First-principles data

- monoclinic In₄SnS₇ (space group Pc, no. 7): hybrid DFT (HSE06) calculated least direct gap 2.71 eV, calculated band gap with spin-orbit coupling 2.59 eV, calculated least direct gap with spin-orbit coupling 2.71 eV
- SrGe(PO4)2 (space group C2/m): GW (G0W0@r2SCAN) calculated least direct gap 8.19 eV, quasiparticle weight at valence top 0.81, quasiparticle weight at conduction bottom 0.85, calculated band gap with spin-orbit coupling 7.97 eV, calculated least direct gap with spin-orbit coupling 8.19 eV
- KNaPt(CN)4·3H2O (space group Cc): hybrid DFT (HSE06) calculated least direct gap 1.87 eV, calculated band gap with spin-orbit coupling 1.74 eV, calculated least direct gap with spin-orbit coupling 1.74 eV
- triclinic C₄H₁₂Cu₃N₂₀ (space group P1̄, no. 2): r2SCAN+rVV10 calculated least direct gap 0.81 eV
- CdUO4 (space group Cmmm): hybrid DFT (HSE06) calculated least direct gap 3.91 eV, calculated band gap with spin-orbit coupling 3.49 eV, calculated least direct gap with spin-orbit coupling 3.54 eV
- rhombohedral YAsO₃ (space group R3̄, no. 148): hybrid DFT (HSE06) calculated least direct gap 5.71 eV, calculated band gap with spin-orbit coupling 5.63 eV
- orthorhombic RaMg₂S₃ (space group Immm, no. 71): hybrid DFT (HSE06) calculated least direct gap 3.68 eV, calculated band gap with spin-orbit coupling 3.17 eV, calculated least direct gap with spin-orbit coupling 3.66 eV
- monoclinic C₆H₈CdClO₃P (space group C2/c, no. 15): hybrid DFT (HSE06) calculated least direct gap 4.82 eV, calculated band gap with spin-orbit coupling 4.68 eV
- trigonal NaScSnCl₆ (space group P3̄1c, no. 163): hybrid DFT (HSE06) calculated least direct gap 3.78 eV, calculated band gap with spin-orbit coupling 3.51 eV, calculated least direct gap with spin-orbit coupling 3.70 eV
- C4H11N2O6P (space group P21): hybrid DFT (HSE06) calculated least direct gap 6.59 eV, calculated band gap with spin-orbit coupling 6.56 eV
- triclinic Ba₂MgFe₂B₂P₄O₁₈ (space group P1̄, no. 2): hybrid DFT (HSE06) calculated least direct gap 4.33 eV
- monoclinic Sn₃O₄ (space group P2₁/c, no. 14): hybrid DFT (HSE06) calculated least direct gap 2.76 eV, calculated band gap with spin-orbit coupling 2.48 eV, calculated least direct gap with spin-orbit coupling 2.75 eV; vs measured: Sn3O4 (P21/c): band gap 2.61 eV (nanostructure, diffuse reflectance)